PBE predicts that ZnMnFe2O6 in R3 has a volume of 10 Å³ per atom.
r²SCAN+U predicts that BaCrF4 in C2/m has a density of 4.18 g/cm³.
r2SCAN predicts that ScNiSi in P-6m2 has a volume of 15 Å³ per atom. Experimentally, ScNiSi (Pnma) has a volume of 14.81 Å³/atom (diffraction).
r2SCAN predicts that CrMnB2 in Amm2 has a formation energy of -0.4 eV per atom.
PBE predicts that Na2PtO2 in Immm has a shear modulus of 27 GPa and a Young's modulus of 73 GPa.
r²SCAN+U predicts that Li2Co2(SO4)3 in Fmm2 has a volume of 11 Å³ per atom.
HSEsol predicts that MgZn2BeTe4 in Pm has a volume of 28 Å³ per atom.
r²SCAN+U predicts that Cr5O8 in C2 has a volume of 10 Å³ per atom.
r²SCAN+U gives K2ScCrO4 in R-3m (remark: the magnetic order is undecided) a magnetic moment of 0.4 μB per atom.
r²SCAN+U predicts that NaNiGaF6 in R3 has a volume of 12 Å³ per atom.
r2SCAN gives YNi4Pd in F-43m a volume of 14 Å³ per atom.
r²SCAN+rVV10 predicts that ZnGaSbTe in P3m1 has a formation energy of -0.4 eV per atom.
r2SCAN gives Sc2RhAl3 in Cmcm a magnetic moment of 0.0 μB per atom.
r2SCAN gives Mg2CoH5 in Cmcm a formation energy of -0.3 eV per atom. Experiment gives Mg2CoH5 (P4/nmm) a formation enthalpy of -215 kJ/mol.
r2SCAN predicts that EuMnSi in P4/nmm has a formation energy of -0.5 eV per atom.
LDA gives Lu3FeOs5 in R-3m a largest atomic moment of 1.48 μB, a magnetisation of 0.00 T, a size of the spin polarisation at Fermi level of 0.0 % and a lead of parallel spins over the best other order of -16 meV per magnetic atom.